Computed values

GeSi2O6 (space group C222, #21), under uniaxial strain of +1.6% in the [100] direction; GGA-PBE; lattice constant a: 5.250 Å; lattice constant b: 9.082 Å; lattice constant c: 5.648 Å; density: 2.772 g/cm³; mean distance to the nearest neighbour: 1.640 Å; shortest distance from Si to its first shell of neighbours: 1.626 Å
Rb2CaSnBr6 (space group P4/mmm, #123), in the Rb2PbSnBr6 lattice; GGA-PBE; mean distance to the nearest neighbour: 3.187 Å; mean distance from the Ca site to its 6 nearest neighbours: 2.951 Å
PtNiTe2 (space group P-3m1, #164), ε = +1.5% along [1-100], all other strain components zero; GGA-PBEsol; density of states within about 0.2 eV of the Fermi level: 0.661 states/eV per atom
CsKH6SnO6 (space group R3, #146), under biaxial strain of +2% in the (0001) plane; GGA-PBE; volume: 12.4 Å³ per atom
Pb4SnS3Te2 (space group I4mm, #107); HSE06 hybrid DFT (remark: doubtful: the step to a band edge, which was taken from another method's bands, may not hold here); computed band gap: 0.22 eV
ordered W0.5Mo0.5Te2 (space group P2_1/m, #11); optB88-vdW (remark: doubtful: it includes the strain energy of another functional's geometry); formation energy: -0.03 eV per atom
TiVO4 (space group P-42_1m, #113), biaxially strained by +1.5% in the (001) plane, cell otherwise fixed; GGA-PBEsol (remark: doubtful); energy relative to the unstrained cell: 6.265 meV/atom
In2Ga2Sb3P (space group R3m), +2% biaxial strain in the (0001) plane; PET-OMat-S (machine-learned potential); energy relative to the unstrained cell: 6.489 meV/atom; mean in-plane stress, positive in tension: 1.666 GPa
Cd4Zn2S3Se3 (space group P3m1, #156), under biaxial strain of +1.5% in the (0001) plane; PET-OMAD-S (machine-learned potential); energy relative to the unstrained cell: 3.191 meV/atom; mean in-plane stress, positive in tension: 1.364 GPa
normal spinel CuGa2O4; GGA-PBEsol; formation energy: -1.52 eV per atom [measured: formation enthalpy -1228 kJ/mol, or -1.8182 eV/atom (298 K)]
NiRu2Co (space group P-6m2, #187), in the MoRu2Co lattice; GGA-PBEsol; mean distance to the nearest neighbour: 2.597 Å; mean distance from the Ni site to its 12 nearest neighbours: 2.669 Å
Sn3Ge2Si (space group Cm, #8), under uniaxial strain of -3.6% in the [100] direction; GGA-PBEsol; density of states within about 0.2 eV of the Fermi level: 0.085 states/eV per atom; energy relative to the unstrained cell: 11.41 meV/atom; uniaxial stress, positive in tension: -3.514 GPa
GeSe, two-dimensional structure, in-plane strain: +1.5%, biaxial; PET-OMat-S (machine-learned potential) (remark: doubtful: it relaxed to a cell whose proportions differ from the given one's by over 8%; without LO-TO splitting); highest zone-center phonon frequency: 239 cm⁻¹
Pb2TiSnO6 (space group P4mm, #99), under uniaxial strain of +1% in the [110] direction; rVV10; energy relative to the unstrained cell: 0.593 meV/atom; uniaxial stress, positive in tension: 1.180 GPa
MnPTe3, sheet, +3% biaxial strain in its plane; GGA-PBEsol; work function: 4.51 eV
MoCo2B4 (space group Immm, #71), under uniaxial strain of -2% in the [001] direction; PET-OMat-S (machine-learned potential); volume: 8.2 Å³ per atom [measured: unstrained MoCo2B4 (Immm): volume 8.34 Å³/atom (diffraction)]
ZrTi2Ta2N5 (space group R3m, #160); AM05; computed band gap: 0.00 eV
Li2Sr2Mg2O5 (space group P-3m1, #164); GGA-PBE; lowest optical phonon at the zone centre (negative if imaginary): 90.53 cm⁻¹; mean electronic relative permittivity: 3.603
LuScO2Br2 (space group P4mm); TASK (remark: doubtful); hole mass (harmonic mean over directions): 1.009 m_e
Mg2BeZnTe4 (space group R3m); GGA-PBE; hole mass (harmonic mean over directions): 0.340 m_e
InAlO3 (space group Pm-3m, #221); revTPSS; density of states within about 0.2 eV of the Fermi level: 0.221 states/eV per atom
Zn4PTe2Br (space group Pmm2); PET-MAD-S 1.6 (machine-learned potential); lowest optical phonon at the zone centre (negative if imaginary): 26.60 cm⁻¹
Li2InFeO4 (space group I-4m2); DFT-LDA; volume: 9.3 Å³ per atom
ordered WS0.5Se1.5, two-dimensional structure; r2SCAN meta-GGA (remark: doubtful); electron affinity: 3.61 eV
InAl2P3 (space group P3m1, #156), under uniaxial strain of -1% in the [1-100] direction; GGA-PBE; computed band gap: 1.23 eV
KCo2In9 (space group P6/mmm, #191); MACE-MPA-0 (machine-learned potential); volume: 24.6 Å³ per atom [measured: volume 23.63 Å³/atom (293 K, diffraction)]
FeV2C2 (space group Pnnm, #58); GGA-PBE; net magnetic moment: 0.19 μB per atom
Cu2InGaO4 (space group C2/m); MACE-MPA-0 (machine-learned potential); shear modulus (Hill average): 44.06 GPa; Young's modulus (Hill average): 118.4 GPa; Poisson's ratio (Hill average): 0.344; longitudinal speed of sound in a polycrystal: 5.533 km/s; transverse speed of sound in a polycrystal: 2.701 km/s; elastic Debye temperature: 385.1 K
ordered FeGe0.25Si0.75 (space group R3, #146), under biaxial strain of -2% in the (0001) plane; GGA-PBEsol; energy relative to the unstrained cell: 13.94 meV/atom; mean in-plane stress, positive in tension: -10.04 GPa
SrMg2PAs (space group P4mm, #99); RPBE; mean electron effective mass: 0.32 electron masses
SbO2 (space group Fm-3m); GGA-PBEsol; density: 7.111 g/cm³; mean distance to the nearest neighbour: 2.268 Å; lattice constant a: 5.237 Å; mean distance from the Sb site to its 8 nearest neighbours: 2.268 Å [measured: SbO2 (phase not stated): density 6.47 g/cm³ (297 K)]
TiSi3O8 (space group P3m1, #156); revPBE; computed band gap: 4.34 eV